Cd4AsPBr2 (I-42m) | r2SCAN+rVV10 | mean atomic volume: 29 Å³ per atom
MoNiIrSi2 (Pm) | DFT-r2SCAN | E_form: -0.5 eV/atom
AlCoO3 (C2/m) | r2SCAN+U | G-modulus: 105 GPa | modulus of elasticity: 270 GPa
NiMgLaN3 (I4mm) | DFT-r2SCAN (remark: the magnetic order is undecided) | maximum local magnetic moment: 0.96 μ_B | net magnetization: 0.11 T | absolute value of the spin polarization at EF: 99 % | energy by which FM order is favored over the best competing order: 1 meV per magnetic atom
As2Te3 (arsenic telluride) (P6_3cm) | r2SCAN+rVV10 | mean atomic volume: 32 Å³ per atom; vs observed: As2Te3 (C2/m): volume 28.47 Å³/atom (diffraction)
IrCu4O4 (I4/mmm) | DFT-r2SCAN | calculated electronic band gap: 0.0 eV
TaCuO3 (C2/m) | DFT-r2SCAN | mean atomic volume: 14 Å³ per atom
GeReO4 (Cmmm) | DFT-r2SCAN | E_form: -1.6 eV/atom